DFT results

At the PBEsol level, Al2Ru (Fm-3m) shows a bulk modulus B_0 of 135 GPa.

According to PET-OMat-S (machine-learned potential), TaNb3As2P2 (Cm) has an enthalpy of formation of -0.79 eV atom⁻¹.

According to PBEsol, HfV3O8 (Cm) has a volume of 11.9 Å³ per atom.

According to PET-MAD-S 1.6 (machine-learned potential), hafnium nitride (P6_3/mmc) has a volume of 12.0 Å³ per atom. Experimentally, HfN (Fm-3m) has a volume of 11.53 Å³/atom (diffraction).

At the PBE+D3(BJ) level, In2GaAlO6 (R3) (remark: doubtful: it includes the strain energy of another functional's geometry) shows an enthalpy of formation of -2.01 eV atom⁻¹.

At the r2SCAN level, NbWCN (Pmma) (-1.5% biaxial strain in the (001) plane) shows a longest center-to-vertex distance in the W coordination polyhedron of 2.204 Å and a strain along the (001) plane normal of 0.879 %.

At the rVV10 level, GeBi2Te4 (R-3m) shows an a-axis lattice constant of 4.431 Å, a lattice parameter c of 41.88 Å, a mass per unit volume of 7.002 g/cm³, an average nearest-neighbor distance of 3.091 Å, a shortest Te–neighbor distance in the first coordination shell of 3.068 Å and a longest center-to-vertex distance in the Te coordination polyhedron of 3.320 Å. Experimentally, GeBi2Te4 (R-3m) has a = 4.322 Å (trigonal) and a density of 7.54 g/cm³ (hexagonal, experimental density).

According to PBE, In2AlP2As (P3m1) has a volume of 25.4 Å³ per atom.

At the r2SCAN level, BaMgHfZrO6 (I-4) shows an enthalpy of formation of -3.41 eV atom⁻¹.

According to rev-vdW-DF2, a 2D form of PtSe (remark: without LO-TO splitting) has a highest phonon wavenumber at q = 0 (without LO–TO splitting) of 207 cm-1.

At the HSE06@PBE level, GeBi3SbTe7 (P3m1) (+3% biaxial strain in the (0001) plane, other dimensions held) (remark: doubtful: the step to a band edge, which was taken from another method's bands, may not hold here) shows a computed E_g^dir of 0.536 eV.

According to PET-OMat-S (machine-learned potential), NbWV2O8 (P2/m) (remark: doubtful: it relaxed to a cell whose proportions differ from the given one's by over 8%) has a bulk modulus B_0 of 201 GPa.

At the LDA level, rock salt potassium hydride shows an ε_∞ (isotropic average) of 2.925, a n_avg (long-wavelength limit, mean over directions) of 1.710 and a n_e − n_o of 0.000. Experiment gives it a refractive index of 1.453 (cubic, at 589 nm).

At the PBE level, Ca4Ga2Mn2O11 (P4/mmm) (remark: not the ground state) shows a mass per unit volume of 4.433 g/cm³, an average nearest-neighbor distance of 2.032 Å, an a-axis lattice constant of 5.375 Å, a lattice parameter c of 7.594 Å and a mean Ga-site bond distance (CN = 5) of 1.895 Å.

At the PBEsol level, Ge3Si (Cm) (+3% biaxial strain in the (001) plane, other dimensions held) shows an average nearest-neighbor distance of 2.455 Å, a shortest Ge–neighbor distance in the first coordination shell of 2.437 Å and a longest center-to-vertex distance in the Ge coordination polyhedron of 2.536 Å.

According to HSE03, PbFe2ZrO6 (R3) has a computed E_g^dir of 2.574 eV and a largest atomic spin magnetic moment of 4.137 μ_B.

According to PBEsol, Zr2TiVSi4 (Pmm2) has a computed E_gap of 0.00 eV.

According to PBEsol, ScInAl2N4 (P3m1) (-3% biaxial strain in the (10-10) plane) has a static ε_r of 11.2.

At the PBEsol level, IrNi (R-3m) shows an electronic density of states near the Fermi level (within about 0.4 eV) of 1.528 states/eV per atom.

According to LDA, ScSnGeSbSe5 (P3m1) (+2% biaxial strain in the (0001) plane, other dimensions held) (remark: doubtful: it includes the strain energy of another functional's geometry) has a ΔE vs. the undeformed cell of 36.05 meV per atom.

According to PBEsol, HfCo6Ge6 (P6/mmm) (+1.2% biaxial strain in the (0001) plane) has a strain along the (0001) plane normal of -0.633 %.

According to PBE+D2, CsCl-type ScAg has an electronic density of states near the Fermi level (within about 0.2 eV) of 0.859 states/eV per atom, a Fermi-surface average of v_F of 4.347 10⁵ m/s, an arithmetic mean of the Voigt and Reuss shear moduli of 33.12 GPa, a VRH-averaged elastic modulus E of 87.61 GPa, an elastic constant C11 of 120.8 GPa and an elastic constant C12 of 63.15 GPa.

At the PBEsol level, FeCoPd2 (Fm-3m) (remark: doubtful) shows a total magnetic moment per atom of 1.39 Bohr magnetons per atom.

At the PET-OMat-S (machine-learned potential) level, Al4PAs3 (Pmm2) shows an enthalpy of formation of -0.51 eV atom⁻¹.